Calculated properties

Crystal & Symmetry & Case & Method & Remark & Result & observed \\
\hline
LaIrGeN & - & (100) surface slab, ~10 Å thick, indexed on the ordered crystal's axes & GGA-PBEsol & - & lattice constant a 4.028 Å; cell length b 8.451 Å; ⟨d_NN⟩ 2.128 Å; thickness t measured between outermost atomic centres 8.551 Å & - \\
MgPb2SSe2 & P3m1 & - & PET-OMat-S (machine-learned potential) & - & bulk elastic modulus 49 GPa & - \\
MgHfSb & Fmmm & - & GGA-PBEsol & - & electronic DOS in a window of about ±0.4 eV centered on the Fermi energy 0.437 states/eV per atom; G_Hill 38.43 GPa; VRH-averaged elastic modulus E 98.63 GPa; ν_VRH 0.283; longitudinal acoustic velocity (polycrystalline average) 3.986 km s⁻¹; isotropic aggregate V_S 2.192 km s⁻¹ & - \\
Ti3Te4 & - & (110) surface slab, ~7 Å thick, outermost Te replaced by S & GGA-PBEsol & - & electronic DOS in a window of about ±0.2 eV centered on the Fermi energy 0.902 states/eV per atom; spin polarization ratio near the Fermi energy 9.60 %; max. atomic spin moment m_s 0.312 Bohr magnetons & - \\
LuScCu2O2Se2 & P4mm & - & HSE & - & theoretical largest E_g near the Fermi energy 2.373 eV; theoretical highest occupied to lowest unoccupied eigenvalue gap 2.373 eV & - \\
ordered SnS1.5Te0.5 & P3m1 & Sn_i^{×}, 24-atom supercell & GGA-PBEsol & - & electronic DOS in a window of about ±0.4 eV centered on the Fermi energy 0.342 states/eV per atom & - \\
InGaB2N4 & I-42m & neutral Ga-on-In antisite, 72-atom cell, from the pure elements & vdW-DF2 & doubtful: it includes the strain energy of another functional's geometry & energy of formation -3.2 eV & - \\
InSbTe2 & R-3m & Bi_Te, Bi doping level: 25% & r2SCAN+D3(BJ) & - & theoretical highest occupied to lowest unoccupied eigenvalue gap 0.000 eV & - \\
Ir2ZnGa & Fm-3m & Sn_Ga, 1 out of 8 & HSE12s & doubtful & electronic DOS in a window of about ±0.4 eV centered on the Fermi energy 0.192 states/eV per atom & - \\
Ba2SnBi2 & P4/mbm & (100) surface, film 21.0 angstroms in thickness & r²SCAN & doubtful: the reference from which the result counts may be unsound & surface formation energy 0.3 J/m2 & - \\
Cs5CuAs2 & R-3m & - & PET-OMat-S+D3(BJ) (machine-learned potential) & - & G_Hill 8.79 GPa; VRH-averaged elastic modulus E 22.32 GPa; elastic constant C11 29.13 GPa; elastic constant C12 14.42 GPa; elastic constant C13 4.52 GPa; elastic constant C33 39.90 GPa & - \\
Pt2Ni6Ge3Si5 & Pm & - & DFT-LDA & - & electronic DOS in a window of about ±0.4 eV centered on the Fermi energy 0.322 states/eV per atom & - \\
KSnBr3 & Cmcm & K_i^{×}, 30-atom supercell & HSE & - & theoretical largest E_g near the Fermi energy 2.771 eV; theoretical highest occupied to lowest unoccupied eigenvalue gap 0.000 eV & - \\
CdHg5Te6 & P1 & V_Te^{×} (site 1 of 6), 24-atom supercell, referenced to the pure elements & rev-vdW-DF2 & doubtful: it includes the strain energy of another functional's geometry & energy of formation 1.2 eV & - \\
Pd5Zn4Al & P4/mmm & (101) surface, 9.0 Å film & r²SCAN & - & ⟨d_NN⟩ 2.545 Å; slab thickness between the outermost nuclei 8.242 Å; shortest interatomic distance 2.460 Å & - \\
Sc4InSnC2 & P-6m2 & (11-20) surface, film 5.0 angstroms in thickness & SevenNet-0 (machine-learned potential) & - & surface formation energy 1.3 J/m2 & - \\
Cu4ZnCdGe2Te8 & C2 & - & SG4 & - & mean atomic volume 27 Å³ per atom & - \\
Rh8Pd & I4/mmm & (110) surface, film 11.4 angstroms in thickness & MVS & - & electronic DOS in a window of about ±0.2 eV centered on the Fermi energy 1.679 states/eV per atom & - \\
TiNbWAl & F-43m & (110) surface, film 6.7 angstroms in thickness & r²SCAN & - & WF 4.5 eV & - \\
ordered K0.75Na0.25NbO3 & Im-3m & - & mBJ & doubtful & hole conductivity effective mass (directional harmonic mean) 1.773 m0 & - \\
Hf2NbSnS8 & P2/m & two-dimensional crystal, 1 layer thick & HSE06+D3(BJ) & doubtful & WF 5.5 eV & - \\
ScSeCl & - & V_Se^{×} in a sheet, 36-atom supercell & HSE & - & E_vac − E_VBM 4.6 eV & - \\
TaNO & I41md & neutral O vacancy, 30-atom cell & HSE12s & - & theoretical largest E_g near the Fermi energy 2.046 eV; theoretical highest occupied to lowest unoccupied eigenvalue gap 0.745 eV & undoped TaNO (P21/c): band gap 2.4 eV (powder, diffuse reflectance) \\
BaPd4BiP2 & P4/mmm & As substituting for Bi, 1 in 4 & r2SCAN+SOC & doubtful: it includes the strain energy of another functional's geometry & substitution energy -0.2 eV & - \\